DFT results

formula & symmetry & method & result & measured \\
\hline
antiferrodistortive strontium titanate & - & HSEsol & calculated Eg 3.42 eV & band gap 3.26 eV (perovskite, single crystal, 3 K, optical absorption) \\
NiHf2S4 & No. 2 & DFT-r2SCAN & shear modulus G 47 GPa; Young's modulus 118 GPa & - \\